First-principles data

We ran r²SCAN+rVV10 on Ba6Sb2PCl3 (C2/m) and found that its formation energy is -1.9 eV per atom. We ran r2SCAN meta-GGA on TmRu3B2 (P6/mmm) and found that its volume is 13 Å³ per atom. Experiment gives it a volume of 12.97 Å³/atom (diffraction). We ran r²SCAN shifted to the HSE06 gap with spin–orbit coupling on Bi(HSeO3)(SeO3) (Cc) and found that its onset of direct absorption at 1 per μm is 4.30 eV, its calculated onset above band gap is 0.18 eV, its onset of direct absorption at 10 per μm is 4.56 eV, its direct absorption at 589 nm is 0.00 per μm and its efficiency of an ideal solar cell 0.5 μm thick by direct absorption is 0.0 %. When AlN is calculated with r²SCAN shifted to the HSE06 gap, the refractive index at 589 nm (across c) is 2.01 and the refractive index at 589 nm (along c) is 2.05. When it is measured, the refractive index is 2.056 (at 4000 nm, in the basal plane, 298 K) and the refractive index is 2.2 (at 589 nm, along c). When Li2BaHfCl8 (C2/m) is calculated with r²SCAN+rVV10 shifted to the HSE06 gap, the onset of direct absorption at 1 per μm is 5.19 eV, the calculated onset above band gap is 0.39 eV, the onset of direct absorption at 10 per μm is 5.53 eV, the direct absorption at 589 nm is 0.00 per μm and the efficiency of an ideal solar cell 0.5 μm thick by direct absorption is 0.0 %. We ran r²SCAN+rVV10 on Ba8IrPt3 (R-3m) and found that its interband ε2 (0.5 eV) is 31, its interband ε2 (0.75 eV) is 23, its interband ε2 (1 eV) is 15, its interband ε2 (1.25 eV) is 10, its interband ε2 (1.5 eV) is 9.4 and its interband ε2 (2 eV) is 6.8. When Nb3WB4 (Pm) is calculated with r2SCAN meta-GGA, the elastic constant (C46) is -1.7 GPa. We ran r2SCAN meta-GGA on Mn7SnN2 (P4/mmm) and found that its permittivity at 633 nm (ε1) is 1.9 and its permittivity at 633 nm (ε2) is 17. When Li2PdH2 (I4/mmm) is calculated with r2SCAN meta-GGA, the mean Bader charge (Li) is 0.87 e, the mean Bader charge (Pd) is -0.65 e and the mean Bader charge (H) is -0.55 e. When YZnInTe3 (Cmcm) is calculated with r²SCAN+rVV10 shifted to the HSE06 gap, the refractive index at long wavelengths is 3.16, the electronic permittivity is 10.0, the refractive index at 589 nm is 3.79, the birefringence at long wavelengths is 0.119, the birefringence at 589 nm is 0.319 and the onset of direct absorption at 1 per μm is 1.88 eV. We ran r2SCAN meta-GGA on Cs4Au3Tl (Pmm2) and found that its permittivity at 633 nm (ε1) is 4.4 and its permittivity at 633 nm (ε2) is 4.5. We ran r2SCAN meta-GGA on Sc2MgRh5B2 (P4/mbm) and found that its formation energy is -0.9 eV per atom. We ran r²SCAN+rVV10 on CH3I (Pnma) and found that its distance to the next valence band is 0.00 eV. When Li4FeN2 (P-1) is calculated with r2SCAN meta-GGA, the volume is 12 Å³ per atom. We ran r2SCAN meta-GGA on Ca2Rh3Ga (R-3m) (remark: metallic, and in good metals electrons carry most of the heat) and found that its bulk over shear modulus is 2.46, its longitudinal sound speed is 5.05 km/s, its transverse sound speed is 2.59 km/s, its mean sound speed is 2.90 km/s, its Debye temperature is 332 K and its minimum lattice thermal conductivity is 0.84 W/(m K). When Na2FeTcF8 (Cmmm) is calculated with r²SCAN+U, the mean field temperature is 74 K and the Curie Weiss temperature is -74 K.